Calculated properties

| crystal | symmetry | case | measured | functional | remark | result |
|---|---|---|---|---|---|---|
| tetragonal SmTeF | P4/nmm, No. 129 | - | - | GGA-PBEsol | - | lattice parameter a 4.097 angstrom; c-axis length 7.603 angstrom; mass density 7.726 g/cm3; mean nearest-neighbour distance 2.737 angstrom |
| rhombohedral Mg3Hg2STe4 | R3m, No. 160 | ε_[1-100] = +3%, uniaxial | - | HSE06 | - | lattice parameter a 4.584 angstrom; c-axis length 54.69 angstrom; mass density 5.200 g/cm3; mean nearest-neighbour distance 2.730 angstrom; min. Te–1NN distance 2.772 angstrom; longest Te bond length in the first coordination shell 2.837 angstrom |
| tetragonal Rh6CoNiAl8 | I4/mmm, No. 139 | +3% (001) biaxial strain | - | r²SCAN | - | lattice parameter a 4.311 angstrom; c-axis length 22.92 angstrom; mass density 7.415 g/cm3; mean nearest-neighbour distance 2.578 angstrom; min. Ni–1NN distance 2.535 angstrom; longest Ni bond length in the first coordination shell 2.535 angstrom |
| GaBN2 | P-6m2 | at 1 GPa | - | HSE06+D3 | - | lattice parameter a 2.909 angstrom; c-axis length 6.937 angstrom; mass density 3.545 g/cm3; mean nearest-neighbour distance 1.680 angstrom; min. Ga–1NN distance 1.680 angstrom; longest Ga bond length in the first coordination shell 1.680 angstrom |
| AlB2-type chromium diboride | P6/mmm, No. 191 | ε_[0001] = -1%, uniaxial | unstrained CrB2 (P6/mmm): density = 5.2 g/cm³ (theoretical density); unstrained CrB2 (hexagonal, P6/mmm): a = 2.969 Å | GGA-PBEsol | - | lattice parameter a 2.993 angstrom; c-axis length 2.856 angstrom; mass density 5.517 g/cm3; mean nearest-neighbour distance 1.899 angstrom; min. B–1NN distance 1.728 angstrom; longest B bond length in the first coordination shell 1.728 angstrom |
| tetragonal SrRhAg2F8 | I-4m2, No. 119 | - | - | r²SCAN | - | lattice parameter a 5.501 angstrom; c-axis length 10.79 angstrom; mass density 5.677 g/cm3; mean nearest-neighbour distance 2.207 angstrom; min. Sr–1NN distance 2.468 angstrom; longest Sr bond length in the first coordination shell 2.468 angstrom |
| monoclinic Li2YScTe4 | P2/m, No. 10 | - | - | r²SCAN | - | lattice parameter a 7.380 angstrom; lattice parameter b 4.256 angstrom; c-axis length 7.434 angstrom; mass density 4.957 g/cm3; mean nearest-neighbour distance 2.994 angstrom |
| tetragonal Cd2GeSiN4 | I-42m, No. 121 | +1.5% (001) biaxial strain | - | r²SCAN | - | lattice parameter a 4.452 angstrom; c-axis length 10.21 angstrom; mass density 6.263 g/cm3; mean nearest-neighbour distance 1.910 angstrom; min. N–1NN distance 1.778 angstrom; longest N bond length in the first coordination shell 1.906 angstrom |
| epsilon-triiron carbide | - | -1.5% (0001) biaxial strain | unstrained Fe3C (cementite, Pnma): density = 7.675 g/cm³ (X-ray density, X-ray diffraction); unstrained Fe3C (ε, P6322): a = 4.77, c = 4.35 Å | GGA-PBEsol | - | lattice parameter a 4.513 angstrom; c-axis length 4.315 angstrom; mass density 7.836 g/cm3; mean nearest-neighbour distance 1.880 angstrom; min. Fe–1NN distance 1.880 angstrom; longest Fe bond length in the first coordination shell 1.880 angstrom |
| tetragonal Cd4SSe2Te | P-4m2, No. 115 | ε_[001] = -0.5%, uniaxial | - | HSE06 | - | lattice parameter a 4.394 angstrom; c-axis length 12.23 angstrom; mass density 5.394 g/cm3; mean nearest-neighbour distance 2.652 angstrom; min. Cd–1NN distance 2.582 angstrom; longest Cd bond length in the first coordination shell 2.802 angstrom |
| demicheleite-(Br) (bismuth thiobromide) | - | - | a = 8.02, b = 4.01, c = 9.7 Å (diffraction, on the paper's own axes), density = 6.83 g/cm³ (298 K, X-ray) | r²SCAN+D3(BJ) | - | lattice parameter a 8.236 angstrom; lattice parameter b 4.060 angstrom; c-axis length 9.855 angstrom; mass density 6.469 g/cm3; mean nearest-neighbour distance 2.748 angstrom |
| Li3PO4 | Pnma | - | a = 10.475, b = 6.115, c = 4.923 Å (diffraction, on the paper's own axes), density = 2.45 g/cm³ (orthorhombic (S1_2)) | r²SCAN | - | lattice parameter a 10.44 angstrom; lattice parameter b 6.092 angstrom; c-axis length 4.906 angstrom; mass density 2.464 g/cm3; mean nearest-neighbour distance 1.684 angstrom; min. O–1NN distance 1.541 angstrom |
| rhombohedral Ca2ZnWO6 | R3, No. 146 | - | - | GGA-PBEsol | - | lattice parameter a 5.500 angstrom; c-axis length 13.58 angstrom; mass density 5.955 g/cm3; mean nearest-neighbour distance 2.010 angstrom |
| monoclinic C12H8AuN5O3 | C2, No. 5 | - | - | rVV10 | - | lattice parameter a 26.26 angstrom; lattice parameter b 6.992 angstrom; c-axis length 3.590 angstrom; mass density 2.361 g/cm3; mean nearest-neighbour distance 1.198 angstrom; angle between the a and c axes of the conventional cell 94.40 degrees |
| cubic Co2NiAl | Fm-3m, No. 225 | ε_[111] = -1.6%, uniaxial | - | GGA-PBEsol | - | lattice parameter a 5.565 angstrom; mass density 7.847 g/cm3; mean nearest-neighbour distance 2.379 angstrom; min. Co–1NN distance 2.379 angstrom; longest Co bond length in the first coordination shell 2.420 angstrom; strain averaged over the two transverse directions 0.280 % |
| C34H42N6NiS4 | P-1 | at 1 GPa | - | r²SCAN+D3(BJ) | doubtful: two programs disagree under rVV10 | lattice parameter a 6.664 angstrom; lattice parameter b 8.129 angstrom; c-axis length 15.77 angstrom |